Co2OBr2 (space group Fddd) by r²SCAN+rVV10 -> cell volume per atom 17.3 Å³/atom
Tm2S3 (space group P6_3/mcm, #193) by r2SCAN -> cell volume per atom 27.0 Å³/atom; vs experiment: Tm2S3 (R-3c): volume 24.11 Å³/atom (diffraction)
Bi2Pa2NpHfO12 (space group Pm) by HSE06 (remark: the magnetic order is undecided) -> largest local moment 2.58 μ_B, volume magnetization μ0M 0.15 T, magnetic energy difference ΔE = E_other − EFM (lowest-energy other order) 0.0 meV per magnetic atom
VMo2MnB8 (space group R3m, #160) by r2SCAN -> cell volume per atom 8.4 Å³/atom
GaAlS3 (space group Pnma, #62) by HSE06 -> computed band-gap energy 3.81 eV
TaNb5WBi (space group Pmm2, #25), (120) facet by r2SCAN -> work function Φ 3.99 eV
TaOsAs (space group F-43m) by r2SCAN -> cell volume per atom 17.9 Å³/atom
ZnAl2S4 (space group Pc, #7) by r²SCANh -> computed band-gap energy 4.53 eV; vs experiment: ZnAl2S4 (spinel, Fd-3m): band gap 3.42 eV